First-principles data

InO4P (P6222) / r2SCAN meta-GGA / volume: 18.1 Å3/atom; vs lab value: InO4P (Cmcm): volume 11.75 Å³/atom (diffraction)